Ba₅Ag₄Ge₄ (Immm) by GGA-PBE => energy of formation -0.46 eV per atom
CrB-type SrGe by GGA-PBE => energy of formation -0.62 eV per atom
Mn2SbO6 (Cm) by r2SCAN+U => energy of formation -1.77 eV per atom
RhSbF₈ (C2/m) by r2SCAN+rVV10 => energy of formation -2.04 eV per atom
Pt₇Ag (Fm3̄m) by GGA-PBE => energy of formation 0.00 eV per atom
TbNi₃ZnSn (R3m) by GGA-PBEsol => energy of formation -0.43 eV per atom
Na₂PbCl₆ (P2₁/c) by r2SCAN+rVV10 => energy of formation -1.47 eV per atom
AcIr2Al3 (P6/mmm) by GGA-PBE => energy of formation -0.68 eV per atom
ZrTeS (P2₁3) by r2SCAN+rVV10 => energy of formation -1.34 eV per atom
Li₂BaI₄ (Pnma) by r2SCAN+rVV10 => energy of formation -1.66 eV per atom
SrSO₄ (I4̄2m) by r²SCAN => energy of formation -2.40 eV per atom [experiment: SrSO4 (Pnma): formation enthalpy -1450 kJ/mol (at 298 K)]
EuCo₂P₂ (I4/mmm) by GGA-PBE => energy of formation -0.94 eV per atom